orthorhombic CsPbIClBr [Pmmm, No. 47] by DFT-PBE → volume 44.5 Å³ per atom
orthorhombic ZrFe₆Ga₆ [Immm, No. 71] by PET-OMat-S (machine-learned potential) → volume 13.8 Å³ per atom
ScInN2 [C2/m] by SevenNet-l3i5+D3(BJ) (machine-learned potential) → volume 12.0 Å³ per atom
rhombohedral Ti₈C₅ [R-3m, No. 166] by DFT-r2SCAN → volume 12.4 Å³ per atom
hexagonal VW₄C₅ [P-6m2, No. 187] by DFT-PBEsol → volume 10.1 Å³ per atom
orthorhombic Mo₂VReS₈ [Pmm2, No. 25], (010) in-plane biaxial strain of -1.2% by r2SCAN+D3(BJ) → volume 16.9 Å³ per atom
tetragonal Co₆PtNi [P4/mmm, No. 123] by EAM (force field) → volume 11.5 Å³ per atom
Ni [Im-3m] by DFT-PBEsol → volume 10.5 Å³ per atom [measured: Ni (Fm-3m): volume 10.94 Å³/atom (293 K, diffraction)]
AgCu2Sb [F-43m], at 2 GPa by DFT-r2SCAN → volume 16.3 Å³ per atom
hexagonal CoAl (cobalt aluminide) [P6₃/mmc, No. 194], spin-restricted by DFT-r2SCAN → volume 11.8 Å³ per atom
orthorhombic Mg₂Cd₂S₃Se [Cmmm, No. 65], (010) in-plane biaxial strain of -2% by PBEsol+D3(BJ) → volume 18.3 Å³ per atom
hexagonal SnZnTe₂ [P-6m2, No. 187] by r2SCAN+rVV10 → volume 37.4 Å³ per atom
Hf3Sn3N8 [R-3m], -1% biaxial strain in the (11-20) plane by PET-MAD-S 1.6 (machine-learned potential) → volume 12.9 Å³ per atom
beta-silicon nitride, -2.4% [1-100] uniaxial strain by PET-OMat-S (machine-learned potential) → volume 10.5 Å³ per atom [measured: unstrained Si3N4 (P63/m): volume 10.39 Å³/atom (150 K, diffraction)]
trigonal MgB₂Br₈ [P-3m1, No. 164] by PET-OMat-S+D3(BJ) (machine-learned potential) → volume 30.1 Å³ per atom
rhombohedral InGaAsSb [R3m, No. 160] by DFT-PBE → volume 29.9 Å³ per atom